Calculated properties

1. ordered In$_{0.8}$Ga$_{0.2}$P$_{0.8}$Sb$_{0.2}$ (Imm2): DFT (PBEsol) lowest optical phonon at the zone centre (negative if imaginary) 34.18 cm⁻¹
2. Cd$_5$Cu (P4/mmm): PET-OMAD-S (machine-learned potential) (remark: without LO-TO splitting) top optical phonon 162 cm-1
3. GeF$_4$ (I$\bar{4}$3m), under 4 GPa: MACE-MPA-0+D3(BJ) (machine-learned potential) lowest optical phonon at the zone centre (negative if imaginary) 159.9 cm⁻¹
4. α-Zn$_2$V$_2$O$_7$ (C2/c), sheared by +2.25% between the [010] and [100] axes: r2SCAN meta-GGA static permittivity 9.5; vs measured: unstrained Zn2V2O7 (C2/c): static permittivity = 9.67 (polycrystal, microwave dielectric measurement)